r²SCAN+D4 predicts that CuSc(CN2)2 in R-3m has a volume per atom of 12.8 Å3/atom. PBE0 predicts that AgNbO₃ in R3̄, no. 148 has a volume per atom of 13.7 Å3/atom. As measured, AgNbO3 (Pbcm) has a volume of 12.15 Å³/atom (292 K, diffraction). r2SCAN gives CaMgP2O7 in C2 a volume per atom of 11.6 Å3/atom. r²SCAN+rVV10 gives Tl8V2O9 in P-3 a volume per atom of 22.1 Å3/atom. r²SCAN+rVV10 predicts that Cl₃KSn in R3̄, no. 148 has a volume per atom of 32.2 Å3/atom. r²SCAN+rVV10 gives SbSeBr in Pnma a volume per atom of 28.9 Å3/atom. HSE06 predicts that CuKSe₃Zr in Cmcm, no. 63 has a volume per atom of 24.6 Å3/atom. r²SCAN+rVV10 gives HgSnTe₄Tl₂ in I4̄2m, no. 121 a volume per atom of 32.7 Å3/atom. As measured, HgSnTe4Tl2 (I-42m) has a volume of 31.54 Å³/atom (175 K, diffraction). r²SCAN+rVV10 gives BrF in Pnma a volume per atom of 21.8 Å3/atom. r²SCAN+rVV10 predicts that cubic BaO₃Zr in Pm3̄m, no. 221 has a volume per atom of 14.8 Å3/atom. In the lab, it shows a volume of 14.73 Å³/atom (diffraction). r2SCAN gives In₅Sn₃ in P2₁/m, no. 11 a volume per atom of 32.4 Å3/atom. r2SCAN predicts that C₃Ca₃CoN₃ in P6₃/m, no. 176 has a volume per atom of 15.2 Å3/atom.